Calculated properties

formula  space group  theory  E_f [eV per atom]  experimental value
cubic Laves phase ZrV2  -  PBE0  -0.06  -
zinc-blende InAs  -  MS2  -0.24  formation enthalpy = -58.6 kJ/mol (298 K)
Rb2TlNp2O7  C2  r²SCAN  -2.63  -
spinel MnV2O4  -  r2SCAN0  -2.90  -
α-SnS  -  MS2  -0.45  formation enthalpy = -100 kJ/mol
(O2)RhF6  P-1  r2SCAN+rVV10  -1.17  -
marcasite-type OsSb2  -  vdW-DF-cx  0.01  formation enthalpy = -22.2 kJ/mol (powder, high-temperature direct synthesis calorimetry)
RbBi2  Fd-3m  r2SCAN+rVV10, corrected for spin-orbit coupling  -0.41  -
MoS2Cl3  P21/c  r2SCAN+U+rVV10  -0.68  -
B11 TiAg  -  PBE0  -0.04  formation enthalpy = -3.199 kJ/mol (powder, direct synthesis calorimetry)
Ba2PtIrO6  C2/m  r²SCAN  -1.73  -
Ba4PS2  Cmcm  r2SCAN+rVV10  -1.79  -
MAX-phase Ti2GaN  -  r2SCAN0  -1.32  -
Ba3Ca2Sb3  P63/mcm  r2SCAN+rVV10  -1.18  -
Cs3Ge2H4  C2/c  r2SCAN+rVV10  -0.19  -
FeMo2O8(O2)  P-1  r2SCAN+rVV10  -1.49  -